Computed values

According to r2SCAN, harmonic, Mg₂Nb₂O₇ (#12) has a r2SCAN-calculated lowest optical vibrational frequency at Γ (minus sign for imaginary modes) of 6 1/cm, a max. phonon frequency at q = 0 (r2SCAN, without NAC) of 923 1/cm, a lowest r2SCAN vibrational frequency among modes that double the unit cell (negative for an imaginary mode) of -48 1/cm, a largest imaginary phonon frequency (r2SCAN, given as negative, 0 if none) of -48 1/cm and a highest lattice vibrational frequency from the r2SCAN meta-GGA of 1010 1/cm.
At the r2SCAN+rVV10, harmonic level, MgAgBi (F-43m) shows a r2SCAN-calculated lowest optical vibrational frequency at Γ (minus sign for imaginary modes) of 119 1/cm, a max. phonon frequency at q = 0 (r2SCAN, without NAC) of 161 1/cm, a lowest r2SCAN vibrational frequency among modes that double the unit cell (negative for an imaginary mode) of 30 1/cm, a largest imaginary phonon frequency (r2SCAN, given as negative, 0 if none) of 0 1/cm, a highest lattice vibrational frequency from the r2SCAN meta-GGA of 215 1/cm and a mean vibrational frequency from the r²SCAN functional of 114 1/cm.
At the r2SCAN, harmonic level, Tl₂MgCl₄ (#139) (element: Tl) shows a r2SCAN-calculated lowest optical vibrational frequency at Γ (minus sign for imaginary modes) of 23 1/cm, a max. phonon frequency at q = 0 (r2SCAN, without NAC) of 300 1/cm, a lowest r2SCAN vibrational frequency among modes that double the unit cell (negative for an imaginary mode) of -20 1/cm, a largest imaginary phonon frequency (r2SCAN, given as negative, 0 if none) of -20 1/cm and a highest lattice vibrational frequency from the r2SCAN meta-GGA of 332 1/cm.
According to r2SCAN, harmonic, Sc₂TiN₂ (#71) has a r2SCAN-calculated lowest optical vibrational frequency at Γ (minus sign for imaginary modes) of 215 1/cm, a max. phonon frequency at q = 0 (r2SCAN, without NAC) of 560 1/cm, a lowest r2SCAN vibrational frequency among modes that double the unit cell (negative for an imaginary mode) of 110 1/cm, a largest imaginary phonon frequency (r2SCAN, given as negative, 0 if none) of 0 1/cm, a highest lattice vibrational frequency from the r2SCAN meta-GGA of 560 1/cm and a mean vibrational frequency from the r²SCAN functional of 342 1/cm.
At the harmonic phonons (r2SCAN, with PBEsol+U's Born charges) level, NiPtF₆ (#148) shows a r2SCAN-calculated lowest optical vibrational frequency at Γ (minus sign for imaginary modes) of 159 1/cm, a max. phonon frequency at q = 0 (r2SCAN, without NAC) of 587 1/cm, a lowest r2SCAN vibrational frequency among modes that double the unit cell (negative for an imaginary mode) of 75 1/cm, a largest imaginary phonon frequency (r2SCAN, given as negative, 0 if none) of 0 1/cm, a highest lattice vibrational frequency from the r2SCAN meta-GGA of 637 1/cm and a mean vibrational frequency from the r²SCAN functional of 313 1/cm.
At the r2SCAN, harmonic level, SrGaTaO5 (C2/c) shows a r2SCAN-calculated lowest optical vibrational frequency at Γ (minus sign for imaginary modes) of 65 1/cm, a max. phonon frequency at q = 0 (r2SCAN, without NAC) of 913 1/cm, a lowest r2SCAN vibrational frequency among modes that double the unit cell (negative for an imaginary mode) of 36 1/cm, a largest imaginary phonon frequency (r2SCAN, given as negative, 0 if none) of 0 1/cm, a highest lattice vibrational frequency from the r2SCAN meta-GGA of 913 1/cm and a mean vibrational frequency from the r²SCAN functional of 350 1/cm.
In experiments on B4C (alloy, R-3m), the highest zone-centre phonon is 1590 cm⁻¹ (infrared spectroscopy). According to r2SCAN, harmonic, B₄C (#8) has a r2SCAN-calculated lowest optical vibrational frequency at Γ (minus sign for imaginary modes) of 391 1/cm, a max. phonon frequency at q = 0 (r2SCAN, without NAC) of 1620 1/cm, a lowest r2SCAN vibrational frequency among modes that double the unit cell (negative for an imaginary mode) of 260 1/cm, a largest imaginary phonon frequency (r2SCAN, given as negative, 0 if none) of 0 1/cm, a highest lattice vibrational frequency from the r2SCAN meta-GGA of 1651 1/cm and a mean vibrational frequency from the r²SCAN functional of 751 1/cm.
According to r2SCAN, harmonic, NbNiSi (#62) (element: Ni) has a r2SCAN-calculated lowest optical vibrational frequency at Γ (minus sign for imaginary modes) of 115 1/cm, a max. phonon frequency at q = 0 (r2SCAN, without NAC) of 424 1/cm, a lowest r2SCAN vibrational frequency among modes that double the unit cell (negative for an imaginary mode) of 82 1/cm, a largest imaginary phonon frequency (r2SCAN, given as negative, 0 if none) of 0 1/cm, a highest lattice vibrational frequency from the r2SCAN meta-GGA of 427 1/cm and a mean vibrational frequency from the r²SCAN functional of 250 1/cm.
At the r2SCAN, harmonic level, antiperovskite Ti₃InC (#221) shows a r2SCAN-calculated lowest optical vibrational frequency at Γ (minus sign for imaginary modes) of 171 1/cm, a max. phonon frequency at q = 0 (r2SCAN, without NAC) of 640 1/cm, a lowest r2SCAN vibrational frequency among modes that double the unit cell (negative for an imaginary mode) of 93 1/cm, a largest imaginary phonon frequency (r2SCAN, given as negative, 0 if none) of 0 1/cm, a highest lattice vibrational frequency from the r2SCAN meta-GGA of 640 1/cm and a mean vibrational frequency from the r²SCAN functional of 280 1/cm.
According to r2SCAN, harmonic, perovskite LaTmO₃ has a r2SCAN-calculated lowest optical vibrational frequency at Γ (minus sign for imaginary modes) of 77 1/cm, a max. phonon frequency at q = 0 (r2SCAN, without NAC) of 636 1/cm, a lowest r2SCAN vibrational frequency among modes that double the unit cell (negative for an imaginary mode) of 37 1/cm, a largest imaginary phonon frequency (r2SCAN, given as negative, 0 if none) of 0 1/cm, a highest lattice vibrational frequency from the r2SCAN meta-GGA of 636 1/cm and a mean vibrational frequency from the r²SCAN functional of 275 1/cm.
At the r2SCAN, harmonic level, Ti5O (C2/c) shows a r2SCAN-calculated lowest optical vibrational frequency at Γ (minus sign for imaginary modes) of 113 1/cm, a max. phonon frequency at q = 0 (r2SCAN, without NAC) of 544 1/cm, a lowest r2SCAN vibrational frequency among modes that double the unit cell (negative for an imaginary mode) of 78 1/cm, a largest imaginary phonon frequency (r2SCAN, given as negative, 0 if none) of 0 1/cm, a highest lattice vibrational frequency from the r2SCAN meta-GGA of 544 1/cm and a mean vibrational frequency from the r²SCAN functional of 264 1/cm.
At the r2SCAN, harmonic level, MgSc₂S₃ (#164) shows a r2SCAN-calculated lowest optical vibrational frequency at Γ (minus sign for imaginary modes) of 156 1/cm, a max. phonon frequency at q = 0 (r2SCAN, without NAC) of 370 1/cm, a lowest r2SCAN vibrational frequency among modes that double the unit cell (negative for an imaginary mode) of 72 1/cm, a largest imaginary phonon frequency (r2SCAN, given as negative, 0 if none) of 0 1/cm, a highest lattice vibrational frequency from the r2SCAN meta-GGA of 370 1/cm and a mean vibrational frequency from the r²SCAN functional of 231 1/cm.